Simulation summary

According to PBEsol, ScInAl2N4 [C2/m] (remark: without LO-TO splitting) has a highest-frequency Γ mode without LO–TO splitting of 652 cm⁻¹.

According to r²SCAN, the S(P) defect (site 2 of 4) in Ga5Al3N4P4 [Pm] (1 in 8) has an a of 6.065 Å, a b-axis length of 3.499 Å, a unit-cell parameter c of 11.58 Å, a mean dopant-site bond length (CN = 4) of 2.353 Å and an atomic volume change ΔΩ/Ω_0 of 0.319 %.

According to PBEsol+DMFT, NbTl2F4 [Fmmm] has a largest persistent d-electron local moment in the paramagnet of 0.942 μ_B and a largest instantaneous d-shell magnetic moment of 1.261 μ_B.

According to r2SCAN+SOC, the ThRuSi3 (100) surface [I4mm] (6.3 Å film) has a density of states within about 0.2 eV of the Fermi energy of 0.376 states/eV per atom.

According to r²SCAN, the (110) surface of MnFe4Ni5 [P4/m] (11.7 Å film) has an E_surf of 2.6 J m-2.

At the vdW-DF2 level, the Ge(V) defect in D022 vanadium trialuminide (1 in 9) shows a ΔE_sub of 3.5 eV.

At the LDA level, the CrRu5Si4 (101) surface [P4/mmm] (8.5 Å film) (remark: not the ground state; doubtful) shows a spin polarisation near the Fermi level of 16.31 %.

At the r²SCAN level, RhAl3 [P63/mmc] shows a ΔH_f of -0.7 eV atom⁻¹.

According to r2SCAN+SOC, ZrTiPt2Pd4 [P4/mmm] has a calculated E_gap of 0.0 eV.

At the r²SCAN level, the Pt(Rh) defect in a sheet of RhAlCl6 (1 in 4) shows a ΔE_sub of 1.5 eV.

According to r²SCAN, Zn2TiSnO6 [R3] has a volume of 11 Å^3/atom.

According to rev-vdW-DF2, a sheet of BiSbSeTe2 [Cm] (2 layers) (remark: doubtful) has an ionization energy of 5.7 eV.

According to SCAN+rVV10, the neutral V(Rh) defect in MgLaRh4 [F-43m] (24-atom cell) has a density of states within about 0.4 eV of the Fermi energy of 0.847 states/eV per atom.

According to PBEsol, a thin (010)-oriented layer of BeZnTe2 (about 8 Å thick ({11-20} on the underlying hexagonal axes), with S for the outermost Te) has a mean nearest-neighbour (NN) spacing of 2.278 Å, a thickness d from the bottommost to the topmost atom of 6.212 Å and a distance from a substituted site to the nearest host atom in the film of 1.993 Å.

According to vdW-DF-cx, the neutral Si(Au) defect in Y2Ir3AuSi4 [C222] (40-atom cell) has a density of states within about 0.4 eV of the Fermi energy of 0.507 states/eV per atom.

According to DD-RSH-CAM, KTaO3 [Pm-3m] has a calculated widest gap in the density of states around E_F of 4.610 eV and a calculated electronic gap between occupied and empty levels of 4.610 eV. When it is measured, the band gap is 3.5 eV (perovskite, approximate).

At the PBEsol level, Sc2Pd12BiSb [I4/mmm] shows a ΔH_f of -0.6 eV atom⁻¹.

According to r²SCAN, the Cu7Zn2 (10-10) surface [P-62m] (18.0 Å film) has a mean nearest-neighbour (NN) spacing of 2.455 Å, a film thickness t from the outermost nuclear positions of 16.38 Å and a min. internuclear distance of 2.416 Å.

According to r2SCAN+D3(BJ), the Bi(S) defect in SrLa2S2F4 [I4/mmm] (1 in 8) (remark: doubtful: it includes the strain energy of another functional's geometry) has a ΔE_sub of 5.2 eV.

At the r²SCAN level, Ga3Al3P2As4 [Pmm2] shows a ΔH_f of -0.6 eV atom⁻¹.

At the HISS level, Cd substituting for Au in PdAuSn [I4mm] (1 in 9) shows a density of states within about 0.4 eV of the Fermi energy of 0.277 states/eV per atom.

At the rigid-ion Morse (force field) level, the Li2NiO2 (0001) surface [P-3m1] (4.9 Å film) shows an E_surf of 0.7 J m-2.

At the HSE06 level, the I(S) defect in beta-CuCNS [P63mc] (1 in 8) shows a calculated widest gap in the density of states around E_F of 1.762 eV, a calculated electronic gap between occupied and empty levels of 1.427 eV, a net spin magnetic moment per cell of 1 μ_B and a largest local magnetic moment (spin contribution) of 0.470 μ_B. Experiment gives undoped CuCNS (P63mc) a band gap of 3.6 eV.

According to r²SCAN, the neutral Br(i) defect in YbBi2O4Br [P4/mmm] (32-atom cell) (remark: doubtful: two programs disagree under PBEsol) has a density of states within about 0.4 eV of the Fermi energy of 0.353 states/eV per atom.

At the HISS level, Ag2RhAu [Cmmm] shows a net magnetization of 0.3 μ_B/atom.

According to HSE06, CdZn3SeTe3 [Cm] has a calculated E_gap of 1.8 eV.

According to r²SCAN, the (110) surface of Ti3Ir [Fm-3m] (8.8 Å film) has a mean nearest-neighbour (NN) spacing of 2.615 Å, a film thickness t from the outermost nuclear positions of 6.948 Å and a min. internuclear distance of 2.523 Å.

At the r²SCAN level, Sc4SnGeO4 [Cmmm] shows a crystal density of 4.361 g/cm^3, a mean nearest-neighbour (NN) spacing of 2.320 Å, an a of 5.038 Å, a b-axis length of 13.06 Å, a unit-cell parameter c of 5.038 Å and an average distance between Sn and its 20 nearest neighbours of 3.546 Å.

At the PBEsol level, strontium hexafluorogermanate [Fm-3m] shows a CBM effective mass of 0.66 m_e.

At the MS1 level, the neutral V(Sb) defect in Pd5Cu2Sb [C2/m] (32-atom cell) (remark: doubtful: the average over energy may be far from the value at the Fermi level itself, and can even change the other way) shows a density of states within about 0.4 eV of the Fermi energy of 0.734 states/eV per atom.

According to r2SCAN+D4, the As(Se) defect (site 2 of 2) in ZnIn2S2Se2 [P1] (1 in 10) has a net spin magnetic moment per cell of 1 μ_B and a largest local magnetic moment (spin contribution) of 0.434 μ_B.

At the HSE06@PBE level, the Si(B) defect in Ba2MgB2O6 [R-3m] (12.5% Si) shows a calculated electronic gap between occupied and empty levels of 2.306 eV, a net spin magnetic moment per cell of 1 μ_B and a largest local magnetic moment (spin contribution) of 0.199 μ_B.